{"compound": "Na5LiSe6", "space_group": "P-62m, #189", "system": "uniaxially strained by +0.8% along [001]", "method": "PET-MAD-S 1.6 (machine-learned potential)", "volume [Å³/atom]": 25}
{"compound": "Ge3SiO8", "space_group": "P2/m, #10", "method": "PET-OMAD-S (machine-learned potential)", "volume [Å³/atom]": 9}
{"compound": "HfZrCN", "space_group": "R3m, #160", "method": "PET-OMAD-S (machine-learned potential)", "volume [Å³/atom]": 12}
{"compound": "SnSiO4", "space_group": "P21/c", "system": "at 4 GPa", "method": "PET-MAD-S 1.6 (machine-learned potential)", "volume [Å³/atom]": 10}
{"compound": "Si4GeSn3", "space_group": "Cm, #8", "system": "uniaxially strained by +2% along [100]", "method": "r2SCAN", "volume [Å³/atom]": 26}
{"compound": "HfCrN2", "space_group": "P-6m2, #187", "method": "PET-OMat-S (machine-learned potential)", "volume [Å³/atom]": 10}
{"compound": "Ti2C", "space_group": "R-3m", "method": "PET-MAD-S 1.6 (machine-learned potential)", "volume [Å³/atom]": 13}
{"compound": "Cd2PI", "space_group": "R3m, #160", "system": "-1% isotropic strain within the (0001) plane", "method": "LDA", "volume [Å³/atom]": 30}
{"compound": "MoCo2", "space_group": "Fd-3m, #227", "system": "uniaxially strained by +0.75% along [001]", "method": "PBEsol", "volume [Å³/atom]": 12}
{"compound": "Mg2CdZnO4", "space_group": "P3m1, #156", "system": "-1% isotropic strain within the (11-20) plane", "method": "WC", "volume [Å³/atom]": 13}
{"compound": "cubic perovskite BaZrO3", "system": "5 GPa", "method": "PBE", "volume [Å³/atom]": 15, "lab value": "BaZrO3 (Pm-3m) at ambient pressure: volume = 14.73 Å³/atom (diffraction)"}
{"compound": "ScGaAl2N4", "space_group": "P-42m, #111", "system": "5 GPa", "method": "PBEsol", "volume [Å³/atom]": 11}
{"compound": "MgZn3O4", "space_group": "Cm, #8", "method": "PBEsol", "volume [Å³/atom]": 12}
{"compound": "Au7Ag", "space_group": "Pmmm, #47", "system": "uniaxially strained by +0.75% along [001]", "method": "PET-MAD-S 1.6 (machine-learned potential)", "volume [Å³/atom]": 18}
{"compound": "In3NP2", "space_group": "Pm, #6", "system": "-1.6% isotropic strain within the (001) plane", "method": "PET-OMat-S (machine-learned potential)", "volume [Å³/atom]": 22}
{"compound": "InVP2Br2", "space_group": "P-6m2, #187", "method": "LDA", "volume [Å³/atom]": 22}
{"compound": "In2Al3P2As3", "space_group": "Imm2, #44", "method": "revPBE+D3(BJ)", "volume [Å³/atom]": 23}
{"compound": "LaYGa2O6", "space_group": "R32, #155", "system": "5 GPa", "method": "MACE-MPA-0 (machine-learned potential)", "volume [Å³/atom]": 11}
{"compound": "Ti4Co7Ge6", "space_group": "Im-3m", "system": "+2% uniaxial strain along [111]", "method": "RPBE", "volume [Å³/atom]": 14}
{"compound": "D022 VAl3", "space_group": "I4/mmm", "method": "PW91", "volume [Å³/atom]": 15}
{"compound": "ZrSnS4", "space_group": "P-3m1, #164", "method": "PBE+D3(BJ)", "volume [Å³/atom]": 22}
{"compound": "GaB7P8", "space_group": "Pmm2, #25", "method": "rev-vdW-DF2", "volume [Å³/atom]": 17}
{"compound": "TaNbTiN3", "space_group": "Amm2", "method": "PBEsol", "volume [Å³/atom]": 10}
{"compound": "ScAlTe2H2", "space_group": "Pmm2, #25", "method": "PBEsol", "volume [Å³/atom]": 17}
{"compound": "Ba2ZrVS6", "space_group": "P-3m1", "system": "+0.75% biaxial strain in the (11-20) plane", "method": "CHGNet 0.3.0 (machine-learned potential)", "volume [Å³/atom]": 25}
{"compound": "RbAg4In6", "space_group": "P-6m2, #187", "method": "PET-OMat-S (machine-learned potential)", "volume [Å³/atom]": 25}
{"compound": "YBi2", "space_group": "Cmce", "method": "PW91", "volume [Å³/atom]": 31}
{"compound": "AuInI4", "space_group": "C2/m", "system": "at 3 GPa", "method": "PBE+D3(BJ)", "volume [Å³/atom]": 31}
{"compound": "MnFe2Pd4Pt5", "space_group": "Pmm2", "method": "PBEsol", "volume [Å³/atom]": 14}
{"compound": "SnW2MoS8", "space_group": "P3m1, #156", "system": "uniaxially strained by -3% along [11-20]", "method": "r2SCAN+D3(BJ)", "volume [Å³/atom]": 19}
{"compound": "trigonal Te", "space_group": "P3121, #152", "system": "uniaxially strained by -1.2% along [1-100]", "method": "LDA", "volume [Å³/atom]": 32, "lab value": "unstrained Te (P3121): volume = 34.00 Å³/atom (diffraction)"}
{"compound": "Zn7S4Se3", "space_group": "R3m", "system": "+0.8% biaxial strain in the (0001) plane", "method": "PBEsol", "volume [Å³/atom]": 21}